Calculated properties

| Crystal | Space group | Functional | Atomic volume [Å³ per atom] | measured |
|---|---|---|---|---|
| ScPd2Sb | Pmmn | DFT (r2SCAN) | 17.7 | - |
| SrPd12 | #139 | DFT (r2SCAN) | 16.6 | - |
| Rb3PrNd2Te6 | #12 | r2SCAN+rVV10 | 39.0 | - |
| V4Ru4Pt5 | I4/m | DFT (r2SCAN) | 14.1 | - |
| Y2Pt4AlSi3 | #115 | DFT (r2SCAN) | 17.4 | - |
| BaGa2UBr8 | #10 | r2SCAN+U | 39.0 | - |
| C16H18ClNO2 | #4 | r2SCAN+rVV10 | 9.2 | - |
| Y2MnB10 | #55 | DFT (r2SCAN) | 10.0 | - |
| HfTiCu4Al2 | #123 | DFT (r2SCAN) | 14.0 | - |
| Eu3TcO6 | #148 | DFT (r2SCAN) | 14.9 | - |
| BaAg2Al2 | I4/mmm | DFT (r2SCAN) | 23.9 | - |
| La2Au3As3 | #193 | r2SCAN+rVV10 | 25.5 | - |
| EuScGe2O7 | C2 | DFT (r2SCAN) | 13.3 | - |
| Sr6RhIr | C2/m | r2SCAN+rVV10 | 40.9 | - |
| C5H10N3O4P | #2 | r2SCAN+rVV10 | 8.8 | volume 9.44 Å³/atom (295 K, diffraction) |
| Zn2Cr3O8 | #186 | r2SCAN+U | 10.4 | - |